Simulation summary

Calculations on AgZn2B in R3m with PET-OMat-S (machine-learned potential) yield a volume of 13.8 Å³/atom.
With DFT-r2SCAN, we obtain for WO2 in Fm-3m a volume of 9.8 Å³/atom. Measurements on WO2 (P21/c) find a volume of 11.09 Å³/atom (diffraction).
Calculations on Cs2H2FCl3 in Fmm2 (+1.2% uniaxial deformation along [100]) with PET-OMat-S (machine-learned potential) yield a volume of 29.7 Å³/atom.
Calculations on Ga2Y4N in I4/mmm with DFT-r2SCAN yield a volume of 23.3 Å³/atom.